DFT results

Mg11Al2O2(NH)2(CN2)9Cl2 in P-3m1, No. 164; r²SCAN+rVV10; calculated Eg: 0.07 eV
magnesium nickel silicide (Mg3Ni20Si6) in Fm-3m, No. 225; DFT-r2SCAN; shear modulus: 59 GPa; Young's modulus: 159 GPa
KGd3O2NI3 in C2/m, No. 12, site: Gd3; PBEsol ΔSCF, scaled to measurement; estimated energy of the first Ce³⁺ 4f–5d absorption band: 2.62 eV
Cu3GeNb3O11 in R-3c; r²SCAN+U; net spin moment: 0.00 μB per atom
LiMgCd4Zn5InS12 in P2/m, No. 10; r²SCAN+rVV10; E_form: -0.95 eV/atom
terbium magnesium aluminum telluride (TbMgAlTe4) in Pnma, No. 62; the study of doping limits (r²SCAN+rVV10, against HSE06's band edges); p-type dopability limit above the valence band edge: 0.61 eV; n-type Fermi-level limit below EC: 0.58 eV; minimum of the electron and hole doping limits: 0.58 eV
CsCuBeTe2 in Pbcm; DFT-HSE06; calculated min. direct gap: 2.38 eV; calculated band gap in the presence of spin-orbit coupling: 2.20 eV
Si6B15N14 in P-3, No. 147; DFT-HSE06; calculated Eg: 0.73 eV
Mg35Mn4GeO40 in C2/m, No. 12; r²SCAN+U (remark: or more); heaviest principal electron mass: 50 m_e; effective hole mass mh* along the direction of largest mass: 50 m_e
Mn-Pd-Cd compound MnPd3Cd2 in P2/m, No. 10; DFT-r2SCAN; shear modulus: 44 GPa; Young's modulus: 120 GPa
SiC (silicon carbide) in P21, No. 4; G₀W₀@r²SCAN; calculated direct bandgap Eg,dir (G0W0 with SOC): 3.69 eV; calculated G₀W₀+SOC gap difference Eg(direct) − Eg(fundamental): 0.07 eV
TlAgTe2 in P4/nmm; r²SCAN+rVV10; shear modulus: 11 GPa; Young's modulus: 30 GPa